LaCuOTe [P4/nmm, tetragonal], neutral point defect V_La, cell size N_atoms = 32; HSE06; computed largest energy gap near the Fermi level: 2.383 eV; computed electronic gap between occupied and empty levels: 0.000 eV [lab value: undoped LaCuOTe (P4/nmm): band gap 2.29 eV (powder, 293 K, diffuse reflectance)]
HfO2 [P4_2/nmc, tetragonal], point defect Co_Hf, 25% Co doping; r²SCAN+rVV10; computed largest energy gap near the Fermi level: 2.216 eV; computed electronic gap between occupied and empty levels: 0.431 eV [lab value: undoped HfO2 (monoclinic, P21/c): band gap 6.0 eV (approximate)]
YScAs2O8 [I-4m2]; DD-RSH-CAM; computed largest energy gap near the Fermi level: 7.942 eV; computed electronic gap between occupied and empty levels: 7.942 eV
ceria (CeO2); HLE17; computed largest energy gap near the Fermi level: 1.428 eV; computed electronic gap between occupied and empty levels: 1.428 eV [lab value: band gap 3.2 eV (bulk)]
Sr2ZnSi2O7 [P-42_1m, tetragonal], point defect Mg_Zn, on 1 of 4 sublattice sites; vdW-DF3-opt2; computed largest energy gap near the Fermi level: 4.052 eV; computed electronic gap between occupied and empty levels: 4.052 eV
Cs2WO2F4 [C2/m, monoclinic], point defect N_O, on 1 of 8 sublattice sites; r²SCAN+D3(BJ); computed largest energy gap near the Fermi level: 1.459 eV; computed electronic gap between occupied and empty levels: 1.459 eV
ZnN2H4Te [P2_1, monoclinic]; HSE06; computed largest energy gap near the Fermi level: 3.097 eV; computed electronic gap between occupied and empty levels: 3.097 eV
Sc3In3Ga2N8 [P2/m, monoclinic]; mBEEF; computed largest energy gap near the Fermi level: 1.632 eV; computed electronic gap between occupied and empty levels: 1.632 eV